Formula  Symmetry  System  Functional  Remark  Result  measured
NbRb<sub>3</sub>O<sub>8</sub>  I-42m, tetragonal  -  SCAN  -  calculated direct band gap 3.502 eV  -
Ni<sub>2</sub>PdPt  I4/mmm, tetragonal  -  DFT-PBE  -  density 13.07 g/cm³; average distance from each atom to its closest neighbor 2.636 angstrom; unit-cell parameter a 3.837 angstrom; c-axis length 7.227 angstrom; mean Pt-site bond distance (CN = 12) 2.661 angstrom  -
zinc blende HgSe  -  biaxial ε<sub>∥</sub> = -1.2%, (111) plane  Stillinger-Weber (force field)  -  volume 27.8 A^3/atom  unstrained HgSe (F-43m): volume = 28.15 Å³/atom (diffraction)
alpha-Ge<sub>3</sub>N<sub>4</sub>  -  biaxial ε<sub>∥</sub> = -1.6%, (0001) plane  DFT-PBEsol  -  ε<sub>zz</sub> (z normal to the (0001) plane) 1.093 %  -
NiCo<sub>10</sub>Fe<sub>3</sub>  P3m1, trigonal  -  DFT-PBEsol  -  volume 10.5 A^3/atom  -
ordered Sn<sub>0.25</sub>Si<sub>0.5</sub>Ge<sub>0.25</sub>O<sub>2</sub>  P-1, triclinic  -  DFT (r2SCAN)  -  volume 9.2 A^3/atom  -
Al2PAs  R3m  -  DFT (LDA)  -  direction-averaged hole mass m<sub>h</sub> (harmonic mean) 0.261 m0  -
paraelectric TaLiO<sub>3</sub>  -  -  r2SCAN+D3(BJ)  -  ΔE<sub>f</sub> -2.95 eV/atom  TaLiO3 (hexagonal, R3c): formation enthalpy = -1419.2 kJ/mol (298 K)
In2GeSiO7  Cm  -  GW (G0W0@PBE)  -  calculated direct band gap 4.361 eV  -
O3-RhNaO<sub>2</sub>  -  (0001) biaxial strain, ε<sub>∥</sub> = +3%, ε<sub>⊥</sub> = 0  MACE-MPA-0+D3(BJ) (machine-learned potential)  -  total energy per atom referenced to zero strain 19.92 meV/atom; average in-plane stress (tensile positive) 9.140 GPa  -
ordered Sn<sub>0.5</sub>Ge<sub>0.5</sub>S  P2<sub>1</sub>/m, monoclinic  -  SCAN  -  direction-averaged hole mass m<sub>h</sub> (harmonic mean) 0.418 m0  -
ordered In<sub>0.25</sub>Ga<sub>0.5</sub>Al<sub>0.25</sub>Sb  Cm, monoclinic  at 6 GPa  DFT-PBE  -  volume 28.3 A^3/atom  -
GaTlSeTe  C2, monoclinic  +2.25% shear deformation between [100] and [010]  DFT-PBE  -  average distance from each atom to its closest neighbor 2.734 angstrom; minimum first-shell coordination distance d<sub>min</sub> of Se 2.479 angstrom; maximum first-shell Se–neighbour separation r<sub>max</sub> 2.905 angstrom  -
Ga<sub>2</sub>Ni<sub>2</sub>Ce  I4/mmm, tetragonal  -  DFT-PBEsol  -  volume 16.3 A^3/atom  -
ordered In<sub>0.75</sub>Ga<sub>0.25</sub>Se<sub>0.5</sub>S<sub>0.5</sub>  P3m1, trigonal  biaxial ε<sub>∥</sub> = -1.5%, (0001) plane  PBE+D3(BJ)  -  ε<sub>zz</sub> (z normal to the (0001) plane) 0.916 %  -
ordered Ba<sub>0.5</sub>Sr<sub>0.5</sub>Zr<sub>0.5</sub>Ti<sub>0.5</sub>O<sub>3</sub>  I-4, tetragonal  -  SevenNet-l3i5 (machine-learned potential)  without LO-TO splitting  highest-frequency Γ mode without LO–TO splitting 777 cm-1  -
TeMoO<sub>6</sub>  P4/mmm, tetragonal  -  PBEsol+U  doubtful  density of electronic states g(E) within roughly 0.2 eV on either side of the Fermi level 0.105 states/eV per atom  -
TbCoB4  Pbam  -  DFT-PBE  -  unit-cell parameter a 5.902 angstrom; unit-cell parameter b 11.44 angstrom; c-axis length 3.393 angstrom  -
ordered Sn<sub>0.25</sub>Ge<sub>0.75</sub>Se<sub>0.75</sub>Te<sub>0.25</sub>  Pm, monoclinic  -  rev-vdW-DF2  -  minimum optical phonon frequency ω<sub>min</sub> at the Γ point (imaginary modes negative) 20.75 cm-1  -
Ta<sub>2</sub>O<sub>5</sub>  Pmmn, orthorhombic  at 6 GPa  HSE06@PBE  -  calculated energy gap 4.00 eV  Ta2O5 (phase not stated) at ambient pressure: band gap = 3.9 eV
WN  P63mc  +4.5% biaxial strain in the (0001) plane  DFT-PBEsol  -  density of electronic states g(E) within roughly 0.2 eV on either side of the Fermi level 0.761 states/eV per atom; Fermi-surface average of v<sub>F</sub> 3.469 10⁵ m/s; total energy per atom referenced to zero strain 55.31 meV/atom; average in-plane stress (tensile positive) 15.13 GPa  -
CoNaCl<sub>3</sub>  Cmcm, orthorhombic  -  DFT-PBEsol  -  maximum spin magnetic moment on a single atom 2.464 μB  -
Al<sub>3</sub>Ta<sub>2</sub>C<sub>4</sub>  P6<sub>3</sub>/mmc, hexagonal  at 7.5 GPa  PET-OMat-S (machine-learned potential)  -  volume 10.9 A^3/atom  -
SrLiSn  P63/mmc  +1.5% biaxial strain in the (0001) plane  DFT (LDA)  -  volume 26.7 A^3/atom  -